DFT results

1. FeCo2Pt4Ni (space group P2/m), -1% biaxial strain in the (100) plane: PBEsol+DMFT calculated electronic band gap 0.00 eV
2. MnGe₄S₅ (space group I4, #79), on the lattice of MnGe4Se5: HISS calculated electronic band gap 1.91 eV
3. Au₂MgCa₂ (space group Immm, #71): DFT-HSE06 calculated electronic band gap 0.00 eV
4. Na3Mn2BiO6 (space group C2), +1.5% biaxial strain in the (001) plane: DFT-r2SCAN calculated electronic band gap 1.29 eV
5. CaB₄O₇ (space group Cmcm, #63), +3.6% biaxial strain in the (001) plane, other dimensions held: DD-r2SCANH calculated electronic band gap 9.99 eV
6. NiB₄ (space group R-3m, #166), +1.6% biaxial strain in the (0001) plane, other dimensions held: DFT-HSE06 calculated electronic band gap 0.00 eV
7. Nb₂Mg₃O₈ (space group C2/m, #12): SCAN0 calculated electronic band gap 7.16 eV
8. GaZn₂Au₈ (space group C2/m, #12): DFT-PBEsol calculated electronic band gap 0.00 eV
9. LaBaNO (space group Pca2₁, #29): DFT-HSE06 calculated electronic band gap 2.05 eV
10. zircon-type ScVO4 (space group I41/amd): N12-SX calculated electronic band gap 4.26 eV; vs experiment: optical gap = 3.49 eV (77 K, lowest band of the luminescence excitation spectrum)
11. InAl (space group Fdd2, #43): DFT-r2SCAN calculated electronic band gap 0.00 eV
12. Co₃WMn (space group Cc, #9): HISS calculated electronic band gap 0.00 eV
13. C5H5N3O (space group P-1), at 6 GPa: HSE06+D3(BJ) calculated electronic band gap 3.21 eV
14. AgY3As2Te2 (space group P-4m2): LC-ωPBE calculated electronic band gap 6.05 eV
15. CaIrPd (space group Imma), on the lattice of CaIrNi: DFT-HSE06 calculated electronic band gap 0.00 eV
16. CdCu₂S₄ (space group I4₁/a, #88): DFT-r2SCAN calculated electronic band gap 0.00 eV